According to SevenNet-l3i5 (machine-learned potential), intermetallic W5Ni (#65) (remark: without LO-TO splitting) has a highest Γ-point phonon frequency of 194 cm^-1.
According to r2SCAN, Zr3Pt4Sb4 (zirconium platinum antimonide) (#121) has an elastic stiffness coefficient c33 of 180.0 GPa, an elastic stiffness coefficient c44 of 57.91 GPa, a polycrystalline Poisson's ratio ν (Hill average) of 0.312, a polycrystalline longitudinal sound velocity of 4.398 km/s, an aggregate shear-wave velocity VS of 2.299 km/s and a Debye temperature from elastic wave velocities of 268.4 K.
At the HSE06+D3 level, bcc argon (#229) shows an atomic volume of 43 A^3/atom.
According to r2SCAN, C40 tungsten disilicide (uniaxial [0001] strain of -1%) has an average strain perpendicular to the loading direction of 0.284 %.
According to r²SCAN+D3(BJ), C6H12S2 (#2) (remark: doubtful) has a direction-averaged hole mass mh (harmonic mean) of 5.200 m0.
According to HSE06, Cs2NaYbCl6 (Fm-3m) (+1.2% biaxial strain in the (001) plane) has an electron effective mass of 0.38 m0.
According to EAM (force field), intermetallic Zr2Ag (#65) has a bulk elastic modulus of 106 GPa.
According to r²SCAN+D3(BJ), C18H10O4 (#2) (remark: without LO-TO splitting) has a highest Γ-point phonon frequency of 3203 cm^-1.
At the r2SCAN level, Cs2LuScTe4 (cesium lutetium scandium telluride) (#166) shows a GH of 18.63 GPa, an E_VRH of 46.52 GPa, an elastic stiffness coefficient c11 of 55.38 GPa, an elastic stiffness coefficient c12 of 15.74 GPa and an elastic stiffness coefficient c13 of 18.83 GPa.
At the PET-MAD-S 1.6+D3(BJ) (machine-learned potential) level, AsFCl2 (#8) (remark: doubtful: it relaxed to a cell whose proportions differ from the given one's by over 8%) shows a lowest ω_opt(Γ) (< 0 if imaginary) of 53.66 cm^-1.
According to LAK, L21 FeCo2Ge ((110) in-plane biaxial strain of -3%) has a net spin moment of 1.5 μB/atom. Measurements on unstrained FeCo2Ge (Fm-3m) find a saturation moment per atom of 1.427 μB (polycrystal, 1.8 K, VSM).
At the r2SCAN level, SiN2 (Pa-3) (remark: doubtful) shows a direction-averaged hole mass mh (harmonic mean) of 0.711 m0.
At the MACE-MPA-0 (machine-learned potential) level, InN (P63/mmc) shows a ΔHf of 0.4 eV atom⁻¹. In experiments on InN (P63mc), the formation enthalpy is -4.8 kcal/mol (298 K).
According to HSEsol, Mg3HgSe4 (Pmm2) (on the lattice of Cd3HgSe4) has an electron effective mass of 0.17 m0.
At the r2SCAN level, D019 Ni3Sn (uniaxial [11-20] strain of +1%) shows an average strain perpendicular to the loading direction of -0.297 %.
According to LDA, Pt5S5O3 (#8) (remark: doubtful: it includes the strain energy of another functional's geometry) has a ΔHf of -0.5 eV atom⁻¹.